Simulation summary

At the PET-OMat-S (machine-learned potential) level, In3P2As (P3m1, no. 156) shows a volume per atom of 27.5 Å³ per atom. At the PBEsol level, the potassium gold sulfide KAuS (Cmcm, no. 63) (-2.4% axial strain in the [001] direction) shows a volume per atom of 26.5 Å³ per atom. In experiments on unstrained KAuS (Cmcm), the volume is 26.89 Å³/atom (diffraction). At the r2SCAN level, intermetallic AuAg (P-6m2, no. 187) shows a volume per atom of 17.5 Å³ per atom. At the SevenNet-l3i5 (machine-learned potential) level, the gallium aluminum oxide GaAlO3 (R3c, no. 161) shows a volume per atom of 9.4 Å³ per atom. At the PBEsol level, AlB2-type VB2 shows a volume per atom of 7.7 Å³ per atom. In experiments on it, the volume is 7.93 Å³/atom (295 K, diffraction). According to PBE, δ′-Ti2N (I41/amd) (-0.5% biaxial strain in the (100) plane) has a volume per atom of 12.7 Å³ per atom. As measured, unstrained Ti2N (I41/amd) has a volume of 12.58 Å³/atom (diffraction). According to r2SCAN+SOC, GeZrN2 (P-6m2, no. 187) has a volume per atom of 12.8 Å³ per atom. At the PET-MAD-S 1.6+D3(BJ) (machine-learned potential) level, Sn4ZrS2Se8 (P-3m1, no. 164) (under 6 GPa) shows a volume per atom of 22.4 Å³ per atom. According to GFN1-xTB (tight binding), GeC (Imm2, no. 44) has a volume per atom of 14.6 Å³ per atom. At the PET-MAD-S 1.6 (machine-learned potential) level, the scandium indium nitride Sc2InN3 (C2/m, no. 12) (ordered C2/m structure with 44% unlike-atom pairs) shows a volume per atom of 11.7 Å³ per atom. At the PBEsol level, Mo2NbN3 (P-6) shows a volume per atom of 10.8 Å³ per atom. According to PET-OMat-S (machine-learned potential), the palladium nickel silicide Pd3Ni5Si8 (Cm, no. 8) has a volume per atom of 13.3 Å³ per atom. At the SevenNet-l3i5+D3(BJ) (machine-learned potential) level, AuGaSeTe (I212121, no. 24) shows a volume per atom of 27.5 Å³ per atom. According to PBE, K2SnCl6 (P21/c) has a volume per atom of 30.8 Å³ per atom. Experimentally, K2SnCl6 (P4/mnc) has a volume of 27.61 Å³/atom (diffraction). At the CHGNet 0.3.0 (machine-learned potential) level, bct Sn (I4/mmm, no. 139) (remark: doubtful: it relaxed to a cell whose proportions differ from the given one's by over 8%) shows a volume per atom of 28.2 Å³ per atom. In experiments on Sn (I4/mmm), the volume is 29.51 Å³/atom (diffraction). At the Stillinger-Weber (force field) level, ordered Cd0.75Hg0.25Se (Pm, no. 6) shows a volume per atom of 27.8 Å³ per atom.